{"formula": "HfTa4Mo5", "sg": "P4/mmm", "xc": "r²SCAN", "formation energy [eV/atom]": -0.1}
{"formula": "Bi2(TeO3)3", "sg": "P2_1/c", "xc": "HSE", "volume [Å³/atom]": 18}
{"formula": "RuO3 (ruthenium trioxide)", "sg": "P6_322", "case": "interstitial nitrogen atom", "xc": "r²SCAN", "volume that one added N atom takes up [Å³]": 11.2, "change of the cell's net moment with one N atom added [μB]": 0.00}
{"formula": "AcSn5", "sg": "Immm", "xc": "r²SCAN", "shear modulus [GPa]": 26, "Young's modulus [GPa]": 66}
{"formula": "Cu8In7AlSe8S8", "sg": "C2", "xc": "r²SCANh", "magnetic moment [μB/atom]": 0.0}
{"formula": "Ba7CaGa32O56", "sg": "C2", "xc": "r²SCAN", "formation energy [eV/atom]": -2.3}
{"formula": "Ba2NdNbO6", "sg": "C2/m", "xc": "r²SCAN (on a learned potential's structures, which DFT didn't relax again where its forces were small, with any size correction from that potential's own relaxations)", "remark": "here with no correction for the supercell's size", "migration barrier for interstitial Cu along the easiest path [eV]": 1.169}
{"formula": "Au3SnP7", "sg": "P2_1/m", "xc": "r²SCAN", "formation energy [eV/atom]": -0.1}
{"formula": "Cu2MgSiTe2S2", "sg": "C2", "xc": "r²SCAN", "shear modulus [GPa]": 26, "Young's modulus [GPa]": 70}
{"formula": "ScMn2", "sg": "Cmcm", "xc": "r²SCAN", "magnetic moment [μB/atom]": 0.0}
{"formula": "Ba2S3", "sg": "I4_1md", "xc": "r²SCAN+rVV10", "magnetic moment [μB/atom]": 0.0}
{"formula": "cubic lead hafnate", "lab value": "PbHfO3 (perovskite, Pbam): band gap = 3.4 eV (optical measurement)", "xc": "HSE", "theoretical least direct gap [eV]": 3.50, "theoretical band gap with spin-orbit coupling [eV]": 3.12, "density [g/cm³]": 10.21, "energy above competing phases [meV/atom]": 79}
{"formula": "(11-23)-oriented Ca2YBiO6 surface", "sg": "R3", "xc": "r²SCAN", "remark": "may be polar", "surface energy [J/m2]": 1.3}
{"formula": "Mn3WO6", "sg": "R-3", "xc": "r²SCAN+U", "swelling on filling with Li [%]": 6.3, "mean voltage on filling with Li [V]": 1.26, "energy above rivals once filled with Li [meV per atom]": 101, "Li atoms taken up per formula unit": 1.5, "mean binding energy of Li in the voids [eV]": 1.26}
{"formula": "ScCoAsO", "sg": "P4/nmm", "xc": "r²SCAN", "volume [Å³/atom]": 14}
{"formula": "stannite CZTSe", "xc": "GGA-PBEsol", "shear modulus [GPa]": 25, "Young's modulus [GPa]": 67}